Simulation summary

Experiment gives La2S3 (Pnma) a volume of 25.78 Å³/atom (diffraction). Calculations on La2S3 (P-4m2) with r²SCAN+rVV10 yield a volume of 26.0 Å³ per atom.
With a photovoltaic cell's simulation (drift-diffusion, with HSE06's gap and AMSET on r²SCAN's bands), we obtain for Cu2MgSnS4 (copper magnesium tin sulfide) (I-42m) (light: sun, lifetime: 1, gap: HSE06, bands: semilocal) a cell efficiency in sunlight of 18.5 %, an open-circuit voltage in sunlight of 0.85 V, a short-circuit current per watt in sunlight of 274 mA/W and a fill factor in sunlight of 80 %.
Calculations on SrZnNiO3 (Pmmn) with r²SCAN+U yield a calculated least direct gap of 2.37 eV.
With PBEsol, we obtain for the (21-1) facet of V8ReGe (vanadium rhenium germanide) (P2/m) a work function of 4.75 eV.
Calculations on Cu4Co5Se8 (copper cobalt selenide) (P4/mmm) with r²SCAN (remark: the magnetic order is undecided) yield a magnetic moment of 0.12 μB per atom.
Calculations on LaSc2N3 (lanthanum scandium nitride) (C2/m) with r²SCAN yield a density of 4.98 g/cm³, an energy above competing phases of 85 meV/atom and a cohesive energy of 6.27 eV/atom.
With r²SCAN, we obtain for the (112) facet of V-Rh compound VRh (I4_1/amd) a work function of 4.66 eV.
With r²SCAN, we obtain for Ta4Mn5CoAl2 (Amm2) a formation energy of -0.24 eV per atom.
Calculations on Sr2CrOsO6 (strontium chromium osmium oxide) (P4/mcc) with r²SCAN+U yield a weak magnetisation μ0M of 16.7 mT.
Calculations on PrCo2As2 (praseodymium cobalt arsenide) (I4/mmm) (compare: mixture) with LDA (remark: 4f moments left out) yield a largest moment on an atom in LDA of 0.69 μB.
In the lab, Al2O3 (R-3c) shows a density of 3950 kg/m³ (fiber FP) and a cohesive energy of 731 kcal/mol (corundum). With r²SCAN+rVV10, we obtain for α-Al2O3 (R-3c) a density of 4.00 g/cm³, an energy above competing phases of -320 meV/atom and a cohesive energy of 6.58 eV/atom.
Calculations on In2TeS5 (P-1) with r²SCAN+rVV10 yield a density of 4.51 g/cm³, an energy above competing phases of 48 meV/atom and a cohesive energy of 3.33 eV/atom.
Calculations on delafossite CuScO2 (R-3m) with derived from the RPA on formation and cohesion (on r²SCAN's orbitals) yield a formation energy per O atom by the RPA of -5.27 eV.
Calculations on ScZrAsTe3 (Pmmm) with r²SCAN yield a formation energy of -1.05 eV per atom.
Calculations on Cu3SiTe (R-3m) with r²SCAN+rVV10 yield a volume of 16.4 Å³ per atom.
Calculations on Ti3PtP2 (titanium platinum phosphide) (Cmcm) with r²SCAN+rVV10 yield a magnetic moment of 0.00 μB per atom.
With r²SCAN+DMFT at 600 K with a fixed double counting, paramagnetic, we obtain for Hf2Co3IrIn2 (Pn-3m) (double counting: fixed, bands: r2scan, kelvin: 600) a paramagnet's gap by DMFT of 0.0 eV, a paramagnet's largest lasting local moment along one axis by DMFT of 0.56 μB and a largest instantaneous local moment along one axis by DMFT of 1.46 μB.
With r²SCAN, we obtain for orthorhombic YAlO3 a shear modulus of 125.4 GPa and a Young's modulus of 314 GPa.
As measured, Mg2Ge2O4(O2) (C2/c) has a volume of 10.88 Å³/atom (293 K, diffraction). Calculations on Mg2Ge2O4(O2) (Pmma) with r²SCAN yield a volume of 13.8 Å³ per atom.
With r²SCAN, we obtain for Cr2VO5 (chromium vanadium oxide) (P-1) a magnetic moment of 0.88 μB per atom.
With r²SCAN+rVV10, we obtain for B2SeS2 (I-4) a density of 2.79 g/cm³, an energy above competing phases of -8 meV/atom and a cohesive energy of 4.69 eV/atom.
Calculations on MnCu2 (I4/mmm) with r²SCAN yield a volume of 12.5 Å³ per atom.
Calculations on cubic Laves phase LuCo2 with r²SCAN yield a density of 11.01 g/cm³, an energy above competing phases of -18 meV/atom, a cohesive energy of 4.75 eV/atom and a states at Fermi level of 1.13 per eV per atom.
With r²SCAN, we obtain for the Mg-Ag compound MgAg2 (Immm) (ISPIN = 1) a volume of 17.7 Å³ per atom.